## SnSSe (P-3m1, no. 164), biaxially strained by +1.5% in the (0001) plane, cell otherwise fixed
PBE+D3(BJ) results
calculated band gap E_g: 0.7 eV
lab value: SnSSe (alloy, P-3m1): band gap = 1.59 eV (nanostructure, diffuse reflectance)